DFT results

With PET-OMat-S (machine-learned potential), we obtain for the neutral point defect Cᵢ in ZrNb₃C₄ (R-3m) (32-atom cell, μi = μi(pure element)) an E_form of 4.29 eV.

Calculations on ZnAlInSe₄ (I-4) with DFT (LDA) yield a K0 of 44 GPa.

Calculations on the (11-20) surface of LiCuS (P63/mmc) (3.9 Å film) with B3LYP yield a CBM depth below vacuum of 1.31 eV.

With DFT-PBE, we obtain for GeTiO₄(100) surface (Cmmm) (d_slab = 13.0 Å) a computed minimum direct band gap of 1.616 eV.

Calculations on TaNb₂(001) surface (Fmmm) (d_slab = 7.0 Å) with DFT-PBE yield a work function Φ of 4.60 eV.

Calculations on the neutral point defect Va_Zr in HfZrO₄ (hafnium zirconate) (P-4m2) (24-atom simulation cell) with B3LYP yield a computed max. energy gap near EF of 3.137 eV, a computed E_LUMO − E_HOMO of 2.169 eV, a total spin magnetic moment of the cell of 4 μB and a largest local spin magnetic moment μ_spin of 0.680 μB.

Calculations on the point defect Mg_Ag in AgLi₅AlSn (R3m) (1 of 4 replaced) with DFT-PBEsol yield a D(E) averaged from about 0.4 eV below to about 0.4 eV above EF of 0.324 states/eV per atom.

With DFT-r2SCAN, we obtain for Pb substituting for In in InF3 (R-3c) (1 in 8) a unit-cell edge length a of 5.255 angstrom, a lattice constant c of 14.91 angstrom, a ⟨dNN⟩ (dopant site, 6-fold coordination) of 2.231 angstrom and a per-atom volume change ΔV/V0 of 1.411 %.

Calculations on the (100) surface of Co2GeSi (P21) (4.5 Å film) with PET-MAD-S 1.6 (machine-learned potential) yield a surface energy γ of 1.62 J m-2.

With AM05, we obtain for Ni (nickel) (Fm-3m) a D(E) averaged from about 0.2 eV below to about 0.2 eV above EF of 1.673 states/eV per atom, a mean Fermi speed of 2.851 10⁵ m/s, a spin polarisation near the Fermi level of -80.17 % and a largest local spin magnetic moment μ_spin of 0.656 μB. Measurements on it find an ordered moment of 0.62 μB (for Ni, neutron scattering).

Calculations on the neutral point defect Liᵢ in trigonal elemental selenium (27-atom supercell at +3% equibiaxial strain parallel to (0001), pure elements as reservoirs) with rVV10 (remark: doubtful) yield an E_form of -0.78 eV.

With DFT-PBE, we obtain for Fe₂CoAu(110) surface (Pmmm) (d_slab = 4.3 Å) a computed bandgap energy of 0.00 eV.

Calculations on the neutral point defect Va_Al (site 2 of 4) in Al₄Se₃S (P3m1) (32-atom simulation cell) with PBE+D3(BJ) (remark: doubtful: the moment doesn't fit the electron count, so bands are partly filled on this k-mesh) yield a total spin magnetic moment of the cell of 0.556 μB and a largest local spin magnetic moment μ_spin of 0.030 μB.

Calculations on Mg2SnZn3S3Se3 (P31m) with r²SCAN+D3(BJ)-ATM yield a computed minimum direct band gap of 1.474 eV.

Calculations on Zn₅S₄Te (I-4m2) with DFT-PBEsol yield a directionally averaged hole effective mass (harmonic mean) of 0.463 m₀.

Calculations on CoCuSi₂(010) surface (Pmc2₁) (d_slab = 11.3 Å) with WC yield a work function Φ of 3.89 eV.

Calculations on the point defect As_Si in WSiGe (Cmmm) (1 of 12 replaced) with DFT-PBE yield a D(E) averaged from about 0.4 eV below to about 0.4 eV above EF of 0.211 states/eV per atom.

With DFT-PBEsol, we obtain for RuCuAl2 (P4/mmm) a unit-cell edge length a of 3.040 angstrom and a lattice constant c of 5.650 angstrom.

With SevenNet-l3i5 (machine-learned potential), we obtain for GeHfN₂O (Cm) a shear modulus (VRH average) of 44.13 GPa, an E_Hill of 113.5 GPa, an ω_max(Γ) of the simulation cell of 829.8 cm-1, a Poisson's ratio from the Hill-averaged bulk and shear moduli of 0.285, a longitudinal wave velocity of the polycrystalline aggregate of 4.904 km s⁻¹ and a transverse elastic wave velocity in the polycrystal of 2.687 km s⁻¹.

Calculations on SnGeSe2 (P4/mmm) with DFT (LDA) yield an ω_max(Γ) of the simulation cell of 129.4 cm-1.

With DFT-PBEsol, we obtain for the (100) surface of NbSiAs (P4/nmm) (5.2 Å film) a surface energy γ of 2.19 J m-2.

Calculations on HfRh3 (Pm-3m) with DFT-PBEsol yield a cell volume per atom of 14.8 A^3/atom. When it is measured, the volume is 14.96 Å³/atom (diffraction).

Calculations on a (10-10)-oriented film of ZnSe (zinc monoselenide) (slab thickness of about 10 Å) with GLLB-SC yield a computed bandgap energy of 3.05 eV.

With DFT-PBEsol, we obtain for the point defect As_S in Na₄CaCS (P-6m2) (1 of 4 replaced) an energy of substitution of 2.31 eV.